Compound  Symmetry  Functional  Remark  Result  lab value
Th2WSiN6  R-3  hybrid DFT (HSE06)  -  calculated minimum direct band gap 1.76 eV  -
CuHgF7  C2/c  hybrid DFT (HSE06)  -  calculated minimum direct band gap 2.70 eV  -
SmPtGeBr7  P21/m  r2SCAN+rVV10  4f levels left out  calculated minimum direct band gap 1.26 eV  -
double perovskite Sr2MnMoO6  P21/c  r2SCAN+U  -  calculated minimum direct band gap 1.36 eV  -
germanium selenide  P21/m  hybrid DFT (HSE06)  -  calculated minimum direct band gap 0.51 eV; calculated E_gap with SO coupling 0.41 eV  GeSe (Pnma): smallest direct gap = 1.15 eV (single crystal, room-temperature absorption); GeSe (orthorhombic, Pnma): band gap = 1.16 eV
Fe3GaO6  P21/c  r2SCAN+U  -  calculated minimum direct band gap 2.47 eV  -
bismuth(III) oxide  I213  r2SCANh  -  calculated minimum direct band gap 3.14 eV; volumetric mass density 6.56 g/cc; formation energy with respect to competing phases 249 meV per atom  Bi2O3 (α, P21/c): density = 9.39 g/cm³; Bi2O3 (β, tetragonal, P-421c): band gap = 2.58 eV
YMnO2(BO3)  Pnna  r2SCAN+U  -  calculated minimum direct band gap 2.62 eV  -
Th2AsON  I-4m2  r2SCAN+rVV10  -  calculated minimum direct band gap 1.02 eV  -
Y2ZrGeSe6  C2/m  r2SCAN+rVV10  -  calculated minimum direct band gap 1.44 eV  -
BeSi2O5  Aem2  hybrid DFT (HSE06)  -  calculated minimum direct band gap 8.05 eV  -
pyrite-type germania  -  hybrid DFT (HSE06)  -  calculated minimum direct band gap 3.19 eV; volumetric mass density 6.77 g/cc; formation energy with respect to competing phases 249 meV per atom  GeO2 (rutile, P42/mnm): band gap = 4.68 eV (10 K, optical absorption); GeO2 (α): density = 6.239 g/cm³
Ca4Ru3SbO14  R-3m  hybrid DFT (HSE06)  -  calculated minimum direct band gap 0.88 eV  -
BaCaPd2O5  P21  DFT (r2SCAN)  -  calculated minimum direct band gap 0.78 eV  -
PdGaF7  C2221  r2SCAN+rVV10  -  calculated minimum direct band gap 1.61 eV  -
B6As  Cmce  hybrid DFT (HSE06)  -  calculated minimum direct band gap 3.85 eV  B6As (R-3m): smallest direct gap = 3.46 eV (film, room-temperature spectroscopic ellipsometry)